DFT results

* MgB7 [Imma]: diffusion Monte Carlo on cohesion (with LDA's fixed nodes) cohesive energy by diffusion Monte Carlo 5.61 eV per atom
* Co₉P₄ [Pm3̄m]: DFT (r2SCAN) magnetic moment 0.23 μB/atom
* MgPt [Pm3̄m]: DFT (PBE) density 11.45 g/cm³, cohesive energy 4.34 eV/atom, states at Fermi level 0.48 per eV per atom
* strontium hydroxide [Pnma]: r2SCAN+rVV10 density 3.55 g/cm³, energy above competing phases -55 meV/atom, cohesive energy 4.48 eV/atom
* Ge2SbTe2 [Cm]: r2SCAN+D4 magnetic moment 0.00 μB/atom
* NiSc₃Si₃ [Imm2]: DFT (PBE) density 3.78 g/cm³, cohesive energy 5.15 eV/atom, states at Fermi level 0.78 per eV per atom
* Ba₂S₆Th [I4₁/amd]: r2SCAN+rVV10 calculated band gap 1.17 eV [experiment: Ba2S6Th (P42/nmc): band gap 2.46 eV (optical measurement)]
* Al₂Ti₅ [Cmmm]: DFT (r2SCAN) density 4.13 g/cm³, energy above competing phases 101 meV/atom, cohesive energy 4.59 eV/atom, states at Fermi level 0.79 per eV per atom
* BaCl₄STl₄ [I4/m]: hybrid DFT (HSE06) calculated band gap 3.31 eV
* Cr₇Fe₃O₁₆ [Pm]: r2SCAN+U volume 10.3 Å³/atom
* potassium hexabromorhenate [P2₁/c]: DFT (PBE) largest atomic moment 1.91 μB, magnetisation 0.00 T, lead of parallel spins over the best other order -10 meV per magnetic atom
* FeN₂Na₂ [Ibam]: DFT (r2SCAN) density 3.34 g/cm³, energy above competing phases -2 meV/atom, cohesive energy 3.45 eV/atom, states at Fermi level 0.09 per eV per atom